Calculated properties

According to HSE06, InZnAgSe<sub>3</sub> (Cm) has a calculated direct gap E<sub>g</sub>,dir of 0.963 eV. According to PBEsol+DMFT, Al<sub>9</sub>Ni<sub>2</sub>Sr (P6/mmm) has a largest long-lived d-shell local moment in the paramagnetic state of 0.022 μB, a highest instantaneous on-site magnetic moment of the d electrons of 0.942 μB and a quasiparticle mass renormalisation of 1.030. At the PBEsol level, Ga<sub>3</sub>PtTa<sub>2</sub> (R-3m) (using the Ta<sub>2</sub>PtCu<sub>3</sub> cell parameters) (remark: without LO-TO splitting) shows a top zone-centre optical mode of 410 cm-1. According to HSE06, Sc3ZrCu2 (P4/mmm) has an atomic volume of 19.6 Å3/atom. According to PBEsol, Ir<sub>3</sub>V (Pm-3m) (external pressure of 6 GPa) has an atomic volume of 13.5 Å3/atom. As measured, Ir3V (Pm-3m) at ambient pressure has a volume of 13.83 Å³/atom (diffraction). According to r²SCAN+rVV10, Al<sub>2</sub>AgNiRu (I4mm) ((001)-plane biaxial strain: +0.75%) has an atomic volume of 13.6 Å3/atom. At the rVV10 level, PtSeTe (C2/m) (+2.25% [010]/[001] shear strain) shows an electronic DOS in a window of about ±0.2 eV centered on the Fermi energy of 0.394 states/eV per atom, a total energy per atom referenced to zero strain of 1.720 meV atom⁻¹ and a stress in shear of 1.010 GPa. At the MACE-MPA-0 (machine-learned potential) level, CuCoLaCa (Amm2) (using the CaLaIrCu cell parameters) shows a lowest optical-branch frequency at the BZ center (negative for an imaginary mode) of 41.31 cm-1. According to SevenNet-0 (machine-learned potential), Cs<sub>3</sub>OI (Pm-3m) has a formation energy of -1.27 eV/atom. According to MS-PBEl, NbScAs (P4/nmm) (remark: doubtful: it includes the strain energy of another functional's geometry) has a formation energy of -0.91 eV/atom. According to r2SCAN, PbMg<sub>6</sub>O<sub>8</sub> (Fm-3m) has a formation energy of -2.46 eV/atom. According to r2SCAN, CdO (P42/mnm) has a B<sub>0</sub> of 91 GPa. In experiments on CdO (Fm-3m), the bulk modulus is 147 GPa (powder, high-pressure X-ray diffraction). At the PET-OMAD-S (machine-learned potential) level, HgLiKSe<sub>2</sub> (I-4m2) shows a G<sub>VRH</sub> of 9.70 GPa, a Hill Young's modulus E<sub>H</sub> of 25.64 GPa, a C11 of 56.07 GPa, a C12 of 7.71 GPa, a C13 of 12.59 GPa and a C33 of 38.97 GPa. At the r2SCAN level, MoZrSi<sub>2</sub> (P2<sub>1</sub>/m) (using the ZrTiSi<sub>2</sub> cell parameters) shows an average nearest-neighbor distance ⟨d<sub>NN</sub>⟩ of 2.548 angstrom and a ⟨d⟩ from the Mo site to its 7 NNs of 2.675 angstrom. According to vdW-DF2, YScGe2 (Pm) has an atomic volume of 22.8 Å3/atom. According to TPSSh, scheelite-type VLuO<sub>4</sub> ((110)-plane biaxial strain: +2.4%) has a calculated direct gap E<sub>g</sub>,dir of 3.463 eV. As measured, unstrained VLuO4 (I41/amd) has a band gap of 3.79 eV (normal-incidence reflectance maximum). At the PBEsol level, In2O3 (Pmma) shows an atomic volume of 13.2 Å3/atom. Measurements on In2O3 (R-3c) find a volume of 12.61 Å³/atom (diffraction). At the r2SCAN level, Ag<sub>3</sub>Pt (Pm-3m) (external pressure of 8 GPa) shows a unit cell dimension a of 3.984 angstrom, a ρ<sub>calc</sub> of 13.62 g cm⁻³, an average nearest-neighbor distance ⟨d<sub>NN</sub>⟩ of 2.817 angstrom, a shortest Pt–neighbor distance in the first coordination shell of 2.817 angstrom, a longest Pt bond length in the first coordination shell of 2.817 angstrom and a relative volume change of -4.956 %. At the MACE-MPA-0 (machine-learned potential) level, LaHTeS (Pm) shows a formation energy of -1.15 eV/atom. At the r2SCAN level, MgCN<sub>2</sub> (R-3m) ((0001)-plane biaxial strain: -1%) shows a total energy per atom referenced to zero strain of 1.282 meV atom⁻¹ and a mean biaxial stress (tension positive) of -1.928 GPa. At the PBEsol level, ZnAuCuZr (F-43m) shows an electronic DOS in a window of about ±0.2 eV centered on the Fermi energy of 0.364 states/eV per atom, a ⟨v<sub>F</sub>⟩ of 5.273 10⁵ m/s, a G<sub>VRH</sub> of 25.76 GPa, a Hill Young's modulus E<sub>H</sub> of 72.96 GPa, an intraband plasma frequency ω<sub>p</sub> (isotropic average) of 4.155 eV and a product of resistivity and electron mean free path, averaged over directions of 16.29 10⁻¹⁶ Ω m². According to r2SCAN, B20 RuGe (P213) (-1% uniaxial strain along [110]) (remark: without LO-TO splitting) has a top zone-centre optical mode of 302 cm-1. According to mBEEF, Sn<sub>2</sub>CdPbSe<sub>4</sub> (Pmmm) has a formation energy of -0.40 eV/atom. At the PET-OMat-S+D3(BJ) (machine-learned potential) level, InSbTeSSe (Pm) shows an atomic volume of 29.2 Å3/atom.